HSEsol gives ordered Ga0.4Al0.3In0.3P0.4Sb0.6 (Cm, no. 8) (at 3 GPa) a calculated Eg of 0.70 eV.

PBEsol gives FePd4 (I4/m, no. 87) (up-up-down spin configuration) a calculated Eg of 0.00 eV.

B3LYP predicts that Mg2Hg2ZnSe5 (Imm2) has a calculated Eg of 1.90 eV.

GLLB-SC predicts that B20 RuSi (uniaxial [110] strain of +2.4%, laterally clamped) has a calculated Eg of 0.21 eV. In experiments on unstrained RuSi (P213), the band gap is 0.26 eV (electrical transport).